Task: estimate the PET-MAD-S 1.6 (machine-learned potential) result for Li2PdIn (F-43m, No. 216) (+0.75% uniaxial strain along [111]).
Answer: volume 16.1 Å³/atom

Experimentally, Ni (Fm-3m) has a volume of 10.94 Å³/atom (293 K, diffraction).
Q: What does EAM (force field) give for body-centered cubic Ni?
A: The volume is 11.0 Å³/atom.

Q: What does DFT (PBEsol) give for Ta3VC4 (C2/m, No. 12) (C2/m order)?
A: The density of states within about 0.4 eV of the Fermi level is 0.397 states/eV per atom and the energy relative to the P21/m order is -2.349 meV/atom.

Q: What does RPBE give for InSc2BN4 (Cm, No. 8) (+1.5% biaxial strain in the (010) plane, other dimensions held) (remark: doubtful: this method may have relaxed the cell to another structure than the given one)?
A: The hole mass (harmonic mean over directions) is 1.321 m_e, the energy relative to the unstrained cell is 1.835 meV/atom and the mean in-plane stress, positive in tension is 1.490 GPa.

Q: What does PBE+D3(BJ) give for BiSb3S6 (R3m, No. 160)?
A: The energy of formation is -0.37 eV/atom.

Q: What does PBE+D3(BJ) give for Ga6SeS5 (Cm, No. 8) (+3% biaxial strain in the (100) plane, other dimensions held)?
A: The calculated smallest direct gap is 0.911 eV.

Q: What does PBE+D3(BJ) give for Janus SnSSe (at 4 GPa) (remark: doubtful)?
A: The mean electronic relative permittivity is 12.69.

Task: estimate the r²SCAN+D3(BJ) result for In4Te2SeS (P3m1) (remark: doubtful: it includes the strain energy of another functional's geometry).
Answer: energy of formation -0.54 eV/atom